Computed values

Sr3AsP2 (space group P-62m) by HSE06 hybrid DFT -> atomic volume 29 Å3/atom
ScTiN$_2$ (space group R$\bar{3}$m, no. 166) by r2SCAN meta-GGA -> atomic volume 10 Å3/atom
KLaI$_4$ (space group P2/c, no. 13) by r2SCAN meta-GGA -> atomic volume 51 Å3/atom
Cu2Ti3V(PO4)6 (space group P1) by r²SCANh -> atomic volume 12 Å3/atom
Y$_5$CuS$_4$ (space group C2/m, no. 12) by HSE06 hybrid DFT -> atomic volume 21 Å3/atom
MgPt2Ge (space group Pnma) by r²SCAN+rVV10 -> atomic volume 16 Å3/atom
Th$_2$N$_2$Te (space group I4/mmm, no. 139) by rev-vdW-DF2 -> atomic volume 22 Å3/atom; vs experiment: volume 21.81 Å³/atom (diffraction)
NdRh3B2 (space group P6/mmm) by r2SCAN meta-GGA -> atomic volume 13 Å3/atom; vs experiment: volume 13.33 Å³/atom (diffraction)